First-principles data

* silicon: HSE06@PBE computed VBM–CBM gap 1.17 eV [expt.: band gap 1.11 eV (cubic)]
* TaTiSi2, (100)-oriented film, approximately 10 Å thick, indexed in the unit cell of the ordered structure: PBE computed VBM–CBM gap 0.00 eV
* γ-gallium(II) selenide, freestanding sheet, 3L: r2SCAN+D4 electron affinity (EA) 3.75 eV [expt.: GaSe (phase not stated): electron affinity 3.35 eV]
* Cd4Hg2SSe5 [P3m1], Te substituting for Se (site 5 of 5), 1 in 15: r2SCAN ΔE_sub 0.42 eV
* Cd2Zn3Te5 [I-4m2], I substituting for Te (site 2 of 3), 10% I: PBEsol lattice constant a 4.434 Å, unit-cell edge length c 31.72 Å, mean dopant–neighbour distance over the 4 closest atoms 2.915 Å, volumetric strain based on volume per atom 2.754 %
* monoclinic Ga3Se2S [Cm], freestanding sheet, thickness 1 layer: HSE06@PBE computed E_g (direct) 3.087 eV
* trigonal ordered SnS1.5Se0.5 [P3m1], P substitutional on S (site 1 of 3), 1/12 substitution: B3LYP total spin magnetic moment of the cell 1 μ_B, largest atomic spin magnetic moment 0.229 μ_B
* orthorhombic ordered Na0.25Li0.75C [Pmm2]: PBE mean interatomic distance between sodium and its 7 nearest neighbouring atoms 2.534 Å
* trigonal SnSi5 [P3m1], Sb substitutional on Si (site 3 of 5), 1/20 substitution: PBEsol (remark: doubtful) total spin magnetic moment of the cell 0.000 μ_B, largest atomic spin magnetic moment 0.000 μ_B
* CsRb [Pm-3m], (110) surface, 20.3 Å film: MS2 (remark: doubtful) electronic density of states near the Fermi level (within about 0.2 eV) 0.994 states/eV per atom
* monoclinic ordered Zr0.25Hf0.75N [C2/m]: PBEsol electronic density of states near the Fermi level (within about 0.4 eV) 0.303 states/eV per atom
* Fe4Ni [I4/mmm]: PET-OMat-S (machine-learned potential) average volume per atom 11.6 Å^3/atom
* cubic iron [Fm-3m], (111)-oriented surface, 15.7 Å thick layer: r2SCAN (remark: doubtful) γ_surf 2.97 J m⁻² [expt.: Fe (δ, Im-3m): mean surface energy 2.08 J/m² (at the melting point)]
* rhombohedral BiSbSeTe2 [R3m]: r2SCAN+D3(BJ) E_f -0.27 eV per atom
* monoclinic CaMgC2N4 [C2/m]: PET-OMAD-S (machine-learned potential) (remark: without LO-TO splitting) maximum zone-center phonon frequency (no LO-TO splitting) 2077 cm⁻¹
* rutile vanadium dioxide, (001)-oriented surface, 4.1 Å thick layer: LDA average nearest-neighbor distance 1.801 Å, film thickness (nucleus to nucleus) 2.636 Å, minimum interatomic distance 1.795 Å
* BiSbSe2Te [R3m], sheet, 2 layers: PBE+D3(BJ) average nearest-neighbor distance 2.903 Å, vertical distance between the top and bottom atoms 16.87 Å, mean interlayer distance 9.646 Å
* triclinic In6P3As2Sb [P1], neutral In interstitial, vs. pure elements, 24 atoms/cell: PET-OMat-S (machine-learned potential) defect formation energy 2.18 eV
* monoclinic Hf3ZrTi2N6 [C2/m], (100)-oriented surface, 4.7 Å thick layer: r2SCAN work function 3.30 eV
* alpha-zirconium monosilicide, neutral C interstitial, 32-atom host supercell: r2SCAN electronic density of states near the Fermi level (within about 0.4 eV) 0.301 states/eV per atom
* rhombohedral BiSbSe3 [R3m]: PET-OMat-S+D3(BJ) (machine-learned potential) E_f -0.34 eV per atom
* cubic potassium silicofluoride, (110)-oriented surface, 11.4 Å thick layer: r2SCAN+D4 VBM depth below vacuum 8.75 eV
* monoclinic Al2GeSiO7 [Cm], Sb substitutional on Si, 1/4 substitution: AM05 total spin magnetic moment of the cell 1 μ_B, largest atomic spin magnetic moment 0.215 μ_B
* Mg3CdZn2S6 [C2]: PBEsol ε_∞ (isotropic average) 5.031, polarization-averaged long-wavelength refractive index 2.243
* Au, (001) film, about 10 Å thick, with Fe for the outermost Au: PBE average nearest-neighbor distance 2.744 Å, vertical distance between the top and bottom atoms 7.718 Å, nearest-neighbour distance from a substitution site to the rest of the slab 2.696 Å
* tetragonal bismuth oxyselenide [I4/mmm]: SevenNet-0 (machine-learned potential) E_f -1.02 eV per atom [expt.: formation enthalpy -438 kJ/mol, or -0.907 eV per atom (give or take 0.035, at 298 K, from decomposition pressures)]
* rhombohedral ordered Mg0.5Zn0.5O [R-3m], (11-20)-oriented surface, 6.0 Å thick layer: MACE-MPA-0 (machine-learned potential) γ_surf 1.66 J m⁻²
* orthorhombic ordered In0.75Ga0.25P [Amm2], Al substitutional on Ga, 1/4 substitution: SevenNet-l3i5 (machine-learned potential) ΔE_sub -0.54 eV
* ilmenite magnesium metastannate: HSE06 computed E_g (direct) 4.606 eV
* epsilon-cobalt monosilicide, (001)-oriented surface, 8.9 Å thick layer: PBE γ_surf 1.91 J m⁻²
* hexagonal WSi2 [P6222], (0001) surface, 4.4 Å film: r2SCAN average nearest-neighbor distance 2.523 Å, film thickness (nucleus to nucleus) 2.366 Å, minimum interatomic distance 2.523 Å
* orthorhombic TiTaC [Imma], Sc substitutional on Ta, x_Sc = 6.25%: PBEsol electronic density of states near the Fermi level (within about 0.4 eV) 0.625 states/eV per atom